DFT results

| Crystal | Space group | System | Method | Remark | EA [eV] | measured |
|---|---|---|---|---|---|---|
| HfSnO4 | P21/m | (010) surface, 6.9 Å film | PBEsol | - | 4.12 | - |
| AlIn₄GaSe₆ | - | atomically thin sheet | PBE | doubtful | 4.22 | - |
| SnGeSeS | - | sheet | PBEsol | - | 4.16 | - |
| LuInAsCl | - | neutral As-on-In antisite in a sheet, simulation box of 36 atoms | PBE | doubtful | 3.26 | - |
| alpha-quartz GeO2 | P3121 | (0001) surface, 5.8 Å film | LDA | - | 6.33 | - |
| ZnAl₂P₂I₂ | - | atomically thin sheet | LAK | doubtful | 3.02 | - |
| beta-Si₃N₄ | - | (0001) face, film 5.9 angstroms in thickness | PBE+D3 | - | 3.85 | Si3N4 (amorphous): electron affinity 2 eV |
| ordered In₀.₅Ga₀.₅P | No. 156 | (112̄0) face, film 6.0 angstroms in thickness | LDA | - | 4.63 | - |
| zinc-blende GaAs | F-43m | (110) surface, 10.2 Å film | LDA | - | 4.24 | electron affinity 4.07 eV (single crystal, (110) face, photoelectric threshold minus gap) |
| α-quartz SiO₂ | No. 152 | (101̄0) face, film 5.7 angstroms in thickness | HSE06+D3(BJ) | - | 4.72 | SiO2 (amorphous): electron affinity 0.9 eV (300 K, approximate) |
| BaHfN2 | R3m | (11-20) surface, 5.5 Å film | PBE | - | 2.55 | - |
| Al₃In₃Se₄S₂ | - | atomically thin sheet | PBE | doubtful | 4.03 | - |
| Ta₂O₅ | No. 59 | (010) face, film 19.5 angstroms in thickness | PBE | - | 4.35 | Ta2O5 (phase not stated): electron affinity 3.2 eV |
| In₆Te₅S | - | atomically thin sheet | PBEsol | doubtful | 3.92 | - |
| beta-Ga2O3 | C2/m | (100) surface, 11.9 Å film | HSE06@PBE | - | 4.39 | electron affinity 4 eV (single crystal, (100) face, photoemission spectroscopy) |
| SnSb₂Se₂Te₂ | No. 160 | atomically thin sheet, number of layers: 2 | PBE+D3(BJ) | doubtful | 4.88 | - |
| Cd₃S₂Te | No. 164 | (112̄0) face, film 8.0 angstroms in thickness | r2SCAN | - | 4.59 | - |
| Ga2AlPAs2 | I-4m2 | (100) surface, 7.9 Å film | r2SCAN | - | 4.10 | - |
| ordered PbS₀.₈Se₀.₂ | No. 71 | (010) face, film 8.9 angstroms in thickness | LDA | - | 3.90 | - |
| 4H-Ge | P63/mmc | (0001) surface, 13.3 Å film, hydrogen-capped | HSE06 | - | 3.91 | - |
| rhombohedral Al₄C₃ | No. 166 | (112̄0) face, film 8.3 angstroms in thickness | PBEsol | - | 3.86 | - |
| ordered HgSe₀.₅Te₀.₅ | No. 156 | (112̄0) face, film 4.6 angstroms in thickness | PBE | - | 3.87 | - |
| InAlPSb | No. 160 | (112̄0) face, film 4.3 angstroms in thickness | HSE06@PBE | - | 3.38 | - |
| Ga₂NAs | No. 160 | (112̄0) face, film 3.6 angstroms in thickness | PBEsol+D3 | - | 3.25 | - |
| SnGeSSe3 | - | sheet | LAK | doubtful | 5.33 | - |
| MgZn₂S₃ | No. 156 | (112̄0) face, film 3.9 angstroms in thickness | PBEsol | - | 3.29 | - |
| SrMgO₂ | No. 62 | (001) face, film 5.7 angstroms in thickness | PBE | - | 2.31 | - |
| ilmenite-type ZnTiO3 | R-3 | (0001) surface, 4.6 Å film | r2SCAN | - | 3.03 | - |
| InGaSe2 | P-3m1 | sheet, 1 layer | PBEsol+D3(BJ) | doubtful | 4.53 | - |
| PtS₂ | No. 164 | atomically thin sheet, number of layers: 5 | r2SCAN | - | 4.99 | - |
| PbMgSe2 | R-3m | (11-20) surface, 8.1 Å film | WC | - | 3.45 | - |
| ordered Ba₀.₂Sr₀.₈O | No. 71 | (010) face, film 10.4 angstroms in thickness | PBE | - | 1.12 | - |